First-principles data

crystal & space group & system & theory & result & experiment \\
\hline
orthorhombic As2BeGa2Te2Zn (110) surface & P2221 & - & r2SCAN & ionisation energy 5.27 eV & - \\
monoclinic Al7FMnNb8O31 & Pm & - & r²SCAN0 & computed Eg 3.62 eV & - \\
orthorhombic CuHf3InIr2Sb2 & Imm2 & - & r2SCAN & heat of formation -0.75 eV atom⁻¹ & - \\
CsThCuPo3 & Pnma & - & r²SCAN+rVV10 & heat of formation -0.83 eV atom⁻¹ & - \\
NaMoSeS & P-1 & - & r2SCAN & average volume per atom 18.7 Å3/atom & - \\
rhombohedral P2Ra2S6 (0001) surface & R-3m & - & r²SCAN+rVV10 & specific surface energy 0.23 J m⁻² & - \\
triclinic O17S6 & P1 & - & HSE06 & computed Eg 4.51 eV & - \\
orthorhombic Fe3Re3Sb2V10 & Pmm2 & - & r2SCAN & heat of formation -0.22 eV atom⁻¹ & - \\
tetragonal AlGaNi3Zn & P4mm & - & r2SCAN & shear modulus G 56 GPa; E 151 GPa & - \\
CsCl-type AlSc & - & - & r2SCAN & mean formation energy of a set of vacancies 0.92 eV & - \\
tetragonal CaO4 & I41/amd & - & r²SCAN+rVV10 & heat of formation -1.20 eV atom⁻¹ & - \\
hcp Y & P63/mmc & no spin & r2SCAN & average volume per atom 33.5 Å3/atom & Y (P63/mmc): volume 33.18 Å³/atom (diffraction) \\
cubic Be3W3H16C4O12 & P-43n & - & r²SCAN+rVV10 & net magnetic moment μ 0.00 μB/atom & - \\
monoclinic NiPt4Te4 (001) surface & P2/m & - & learned potential, on a structure that it relaxed and DFT didn't & hydrogen adsorption energy predicted by a machine-learning interatomic potential on a structure optimised by the potential rather than by DFT -0.61 eV & - \\
Ti2AlGe3 & Amm2 & - & r2SCAN & density 5.96 g/cm3; ΔE vs. competing phases -7 meV per atom; cohesive energy of the solid 4.57 eV atom⁻¹; density of states at the Fermi level 0.30 per eV per atom & - \\
orthorhombic O2W & Pbcn & - & r²SCAN+U & net magnetic moment μ 0.00 μB/atom & - \\
tetragonal AlPt6Zn (111) surface & P4/mmm & - & r2SCAN & work function 5.02 eV & - \\
rhombohedral C3S2Zr5 & R-3m & - & r2SCAN & shear modulus G 126 GPa; E 308 GPa & - \\
RbCa2Th2Ti4VO16 & C2/c & - & r2SCAN & shear modulus G 51 GPa; E 134 GPa & - \\
monoclinic Hf3Lu2 & P21/m & - & r2SCAN & shear modulus G 48 GPa; E 120 GPa & - \\
orthorhombic Bi2Nb5Te2 & Pmna & - & r²SCAN+rVV10 & average volume per atom 24.3 Å3/atom & - \\
orthorhombic As3C8CuMo6Ti4 & Aem2 & - & r2SCAN & computed Eg 0.00 eV & - \\
tetragonal C2TiV & P4/nmm & - & r2SCAN & density 5.37 g/cm3; ΔE vs. competing phases 51 meV per atom; cohesive energy of the solid 6.89 eV atom⁻¹; density of states at the Fermi level 0.43 per eV per atom & - \\
trigonal CaF2NRbSr (11-20) surface & P3m1 & - & r2SCAN & specific surface energy 0.61 J m⁻² & - \\
Nb2Si & Pnma & - & r2SCAN & density 7.18 g/cm3; ΔE vs. competing phases 10 meV per atom; cohesive energy of the solid 6.49 eV atom⁻¹; density of states at the Fermi level 0.35 per eV per atom & - \\
LaCo2B2C & I4/mmm & - & r²SCAN+rVV10 & density 6.90 g/cm3; cohesive energy of the solid 6.05 eV atom⁻¹; density of states at the Fermi level 0.359 per eV per atom & - \\
cubic Li9N8Zn7 & F-43m & - & r2SCAN & shear modulus G 89 GPa; E 214 GPa & - \\
hexagonal AsLaOZn & P63mc & - & HSE06 & computed Eg 1.82 eV & AsLaOZn (phase not stated): band gap 1.5 eV (approximate) \\
hexagonal AlLa3S6SeZn & P63 & - & r²SCAN+rVV10 & net magnetic moment μ 0.00 μB/atom & - \\
Ni4As3P2 & P-6m2 & (20-21) surface, no spin & r2SCAN & specific surface energy 0.92 J m⁻² & - \\
monoclinic Be2La2O5 & C2/c & - & r2SCAN & computed Eg 4.44 eV & - \\
Ga2La4O9 cuspidine (11-1) surface & - & - & r2SCAN & specific surface energy 1.00 J m⁻² & - \\